Lattice constant a: calculated and measured

LaCuOTe (P4/nmm): expt.: 4.178 Å (single crystal, 153 K, single-crystal X-ray diffraction); 4.181 Å | calculated: DFT-r2SCAN 4.176 Å; PBE0 4.175 Å; DFT-PBEsol 4.134 Å
L12 CrPt3 (Pm-3m): expt.: 3.873 Å (diffraction); 3.874 Å (quoted Cr-Cr distance along the cube edge) | calculated: DFT-PBEsol 3.86 Å; DFT (LDA) 3.833 Å; PBE0 3.91 Å
B2 FeAl: expt.: 2.9 Å (B2, κ2 phase in aluminium bronze) | calculated: DFT (LDA) 2.816 Å; DFT-PBEsol 2.846 Å; DFT-r2SCAN 2.851 Å
Ag3AsSe3 (R3c): expt.: 11.299 Å (diffraction) | calculated: DFT-PBEsol 11.34 Å; DFT-r2SCAN 11.38 Å; DFT-PBE 11.42 Å
Mn3Ni20P6 (Fm-3m): expt.: 11.082 Å (295 K, Guinier-Hägg powder XRD); 11.085 Å (C6Cr23 type) | calculated: DFT-PBE 11.03 Å
ε-InSe (P-6m2): expt.: 4.005 Å (X-ray diffraction) | calculated: HSE06+D3 4.029 Å; r²SCAN+D3(BJ) 4.023 Å; r²SCAN+rVV10 4.019 Å
hexagonal BaVSe3 (P63/mmc): expt.: 6.999 Å (295 K) | calculated: DFT-PBE 7.012 Å
312 MAX phase Ti3C2Sn: expt.: 3.14 Å (312 MAX phase); 3.137 Å (312 MAX phase, polycrystal, XRD Rietveld refinement); 3.134 Å (polycrystal) | calculated: DFT-PBEsol 3.116 Å; DFT-r2SCAN 3.137 Å
Gd2Cu2In (P4/mbm): expt.: 7.523 Å (polycrystal, powder X-ray diffraction) | calculated: DFT-PBEsol 7.438 Å
BaZn2Sn2 (P4/nmm): expt.: 4.69 Å (diffraction) | calculated: DFT-PBEsol 4.723 Å
SrNi2Ge2 (I4/mmm): expt.: 4.16 Å (ThCr2Si2-type body-centered tetragonal, X-ray powder diffraction) | calculated: DFT-r2SCAN 4.143 Å; DFT-PBEsol 4.131 Å; DFT-PBE 4.199 Å
Sc2Co12P7 (P-6): expt.: 8.973 Å (X-ray diffraction) | calculated: DFT-PBE 8.921 Å; DFT-PBEsol 8.821 Å
Ca2Ru2O7 (Fd-3m): expt.: 10.197 Å (cubic pyrochlore, single crystal, 300 K, single-crystal X-ray diffraction) | calculated: DFT-r2SCAN 10.18 Å
ScAg4 (I4/m): expt.: 6.574 Å (MoNi4 type (D1a), powder) | calculated: DFT-r2SCAN 6.599 Å; DFT-PBEsol 6.524 Å
Y2Co7B3 (P6/mmm): expt.: 5.036 Å (298 K); 5.045 Å (298 K) | calculated: DFT-PBE 5.026 Å
DyAgSb2 (P4/nmm): expt.: 4.274 Å (polycrystal, quoted from Sologub et al.) | calculated: DFT-PBEsol 4.305 Å